According to r²SCAN+rVV10, LiInSe2 in I41/amd has a bulk modulus B0 of 47 GPa. According to DFT (r2SCAN), Zn2BeSe3 in Cc has a bulk modulus B0 of 69 GPa. At the DFT (r2SCAN) level, HgZr4N3 in No. 160 shows a bulk modulus B0 of 188 GPa. According to r²SCAN+rVV10, Mg2V2O7 in P-3 has a bulk modulus B0 of 67 GPa. At the DFT (r2SCAN) level, Ni7RhAs7Se8S in No. 1 shows a bulk modulus B0 of 99 GPa. At the r²SCAN+rVV10 level, CaRe2O8 in P-3m1 shows a bulk modulus B0 of 29 GPa. At the DFT (r2SCAN) level, GaAsSe in No. 166 shows a bulk modulus B0 of 22 GPa. According to DFT (r2SCAN), MgPd2Pb in No. 139 has a bulk modulus B0 of 106 GPa. According to r²SCAN+rVV10, Na10YSb9Te20 in No. 15 has a bulk modulus B0 of 35 GPa. At the DFT (r2SCAN) level, SrHgS2 in No. 62 shows a bulk modulus B0 of 33 GPa. According to DFT (r2SCAN), SrCaBe4Al4N8 in P4/m has a bulk modulus B0 of 178 GPa. According to DFT (PBEsol), Cr5Si in No. 65 has a bulk modulus B0 of 269 GPa. At the DFT (r2SCAN) level, MgTiN2 in No. 166 shows a bulk modulus B0 of 218 GPa. According to DFT (r2SCAN), Cs2Rh2Cu4As5 in I4/mmm has a bulk modulus B0 of 48 GPa. According to DFT (r2SCAN), Sc6InHf2As3S9 in No. 164 has a bulk modulus B0 of 29 GPa. At the DFT (r2SCAN) level, BeWN2 in Pnnm shows a bulk modulus B0 of 279 GPa. According to r²SCAN+rVV10, Na2HgSn2F12 in No. 148 has a bulk modulus B0 of 37 GPa. At the r²SCAN+U+rVV10 level, PbCu2O4 in No. 88 shows a bulk modulus B0 of 163 GPa. At the DFT (r2SCAN) level, BP (boron monophosphide) in No. 136 shows a bulk modulus B0 of 156 GPa. When BP (zinc blende, F-43m) is measured, the bulk modulus is 173 GPa (elastic measurements). At the DFT (r2SCAN) level, Mg7Be15In2Te24 in No. 1 shows a bulk modulus B0 of 46 GPa. According to r²SCAN+U, LiCuO2 in P21/c has a bulk modulus B0 of 90 GPa. At the DFT (r2SCAN) level, Y2Ni2O7 in Fd-3m shows a bulk modulus B0 of 208 GPa. According to DFT (r2SCAN), Co5Rh6Ge in No. 164 has a bulk modulus B0 of 204 GPa. At the DFT (r2SCAN) level, Ti4Nb2N7 in No. 164 shows a bulk modulus B0 of 298 GPa. At the DFT (r2SCAN) level, Cs2SiI6 in Fm-3m shows a bulk modulus B0 of 10 GPa. At the DFT (r2SCAN) level, Ca5YGe3 in No. 66 shows a bulk modulus B0 of 42 GPa. According to DFT (r2SCAN), Ni6SnSb in P-6m2 has a bulk modulus B0 of 187 GPa. At the DFT (r2SCAN) level, Ni3Pt7B in No. 156 shows a bulk modulus B0 of 231 GPa. According to r²SCAN+rVV10, Li2AgI3 in No. 12 has a bulk modulus B0 of 28 GPa. According to DFT (r2SCAN), YbMgSi in Pnma has a bulk modulus B0 of 58 GPa. At the DFT (r2SCAN) level, CsLaF4 in No. 62 shows a bulk modulus B0 of 58 GPa. According to r²SCAN+U, MgNiMn3O8 in R-3m has a bulk modulus B0 of 118 GPa.